DFT results

Mn3Si (space group Pm-3n), at 6 GPa by DFT-LDA -> electronic density of states near the Fermi level (within about 0.2 eV) 1.488 states/eV per atom, spin polarization around the Fermi energy 23.36 %, largest local magnetic moment (spin contribution) 0.368 μB [lab value: Mn3Si (Fm-3m) at ambient pressure: ordered moment = 0.19 μB (single crystal, for Mn, single-crystal neutron diffraction)]
VIr₂Zn (space group P4/mmm, #123) by DFT (r2SCAN) -> electronic density of states near the Fermi level (within about 0.2 eV) 0.720 states/eV per atom, average Fermi velocity 5.050 10⁵ m/s, Voigt–Reuss–Hill shear modulus 95.56 GPa, VRH Young's modulus 252.7 GPa, c11 390.9 GPa, c12 135.3 GPa
Ti₂W₅ (space group C2/m, #12), uniaxial ε_[010] = +1.6%, ε_⊥ = 0 by DFT (PBEsol) -> electronic density of states near the Fermi level (within about 0.2 eV) 0.801 states/eV per atom, strain energy E_s 4.722 meV atom⁻¹, uniaxial normal stress (compression negative) 6.313 GPa
SrZrSb (space group I4/mmm, #139), (001) biaxial strain, ε_∥ = +3.6%, ε_⊥ = 0 by LDA (VWN) -> electronic density of states near the Fermi level (within about 0.2 eV) 1.058 states/eV per atom
NaAg₂GeSi (space group I4mm, #107) by DFT (r2SCAN) -> electronic density of states near the Fermi level (within about 0.2 eV) 0.407 states/eV per atom
Ag₂Au (space group P3̄m1, #164) by AM05 -> electronic density of states near the Fermi level (within about 0.2 eV) 0.274 states/eV per atom, average Fermi velocity 12.87 10⁵ m/s
TiTaW₃ (space group Fmm2, #42) by DFT (PBEsol) -> electronic density of states near the Fermi level (within about 0.2 eV) 0.852 states/eV per atom
BaLaPd2P2 (space group P-3m1), -2.4% biaxial strain in the (0001) plane by SG4 -> electronic density of states near the Fermi level (within about 0.2 eV) 0.279 states/eV per atom, strain energy E_s 18.21 meV atom⁻¹, mean in-plane normal stress in the tension-positive convention -5.716 GPa
Ca₃Ga₄Si₂ (space group C2/m, #12) by mBEEF -> electronic density of states near the Fermi level (within about 0.2 eV) 0.266 states/eV per atom
Cu₂In₂SnSb (space group R3m, #160), in the Au₂In₂SnSb lattice by DFT (r2SCAN) (remark: doubtful) -> electronic density of states near the Fermi level (within about 0.2 eV) 0.375 states/eV per atom
SrAuAs (space group P6̄m2, #187), -2.4% (0001) biaxial strain by DFT (PBEsol) -> electronic density of states near the Fermi level (within about 0.2 eV) 0.305 states/eV per atom, average Fermi velocity 4.227 10⁵ m/s, strain energy E_s 18.44 meV atom⁻¹, mean in-plane normal stress in the tension-positive convention -5.231 GPa
V₅RhAl₂ (space group P4̄m2, #115) by DFT (r2SCAN) -> electronic density of states near the Fermi level (within about 0.2 eV) 0.657 states/eV per atom
Sr₂ScCuO₆ (space group Fm3̄m, #225), in the Sr₂ScAuO₆ lattice by LAK -> electronic density of states near the Fermi level (within about 0.2 eV) 0.538 states/eV per atom
FeZr₂Ga₂ (space group P4/mbm, #127), in the FeTi₂Ga₂ lattice by DFT (r2SCAN) -> electronic density of states near the Fermi level (within about 0.2 eV) 0.514 states/eV per atom, spin polarization around the Fermi energy 1.60 %, largest local magnetic moment (spin contribution) 2.219 μB
ZrW2C2 (space group Immm) by DFT (PBEsol) -> electronic density of states near the Fermi level (within about 0.2 eV) 0.500 states/eV per atom, Voigt–Reuss–Hill shear modulus 122.5 GPa, VRH Young's modulus 310.0 GPa, Poisson's ratio (Hill) 0.265, isotropic aggregate V_P 5.600 km/s, polycrystalline transverse sound velocity 3.165 km/s
W6PtRh (space group P4/mmm) by mTASK -> electronic density of states near the Fermi level (within about 0.2 eV) 0.787 states/eV per atom
Pd7Cd (space group Fm-3m) by OFR2 (remark: doubtful) -> electronic density of states near the Fermi level (within about 0.2 eV) 1.429 states/eV per atom
CoPtPd₂ (space group I4̄m2, #119) by hybrid DFT (HSE06) (remark: doubtful: the run may have ended in a false, metastable or unconverged electronic or spin state) -> electronic density of states near the Fermi level (within about 0.2 eV) 0.667 states/eV per atom, spin polarization around the Fermi energy -48.45 %
Pt2Si3 (space group P63/mmc), at 4 GPa by M06-SX -> electronic density of states near the Fermi level (within about 0.2 eV) 0.188 states/eV per atom
Sc₂InSe (space group R3m, #160), in the Sc₂InS lattice by mBEEF -> electronic density of states near the Fermi level (within about 0.2 eV) 0.597 states/eV per atom, average Fermi velocity 3.565 10⁵ m/s
Ti2ZrSe5Te (space group P3m1), +3% biaxial strain in the (0001) plane, other dimensions held by DFT (r2SCAN) (remark: doubtful: the average over energy may be far from the value at the Fermi level itself, and can even change the other way) -> electronic density of states near the Fermi level (within about 0.2 eV) 0.221 states/eV per atom
Rh₂Al₃ (space group P3̄m1, #164) by OFR2 -> electronic density of states near the Fermi level (within about 0.2 eV) 0.577 states/eV per atom
TiCoGeSi (space group Pmn2₁, #31) by optPBE-vdW -> electronic density of states near the Fermi level (within about 0.2 eV) 0.582 states/eV per atom
NbSnS2Se2 (space group C2/m), +1.5% shear strain between [010] and [001] by HSE06+D3(BJ) -> electronic density of states near the Fermi level (within about 0.2 eV) 0.319 states/eV per atom, strain energy E_s 0.692 meV atom⁻¹, τ 0.678 GPa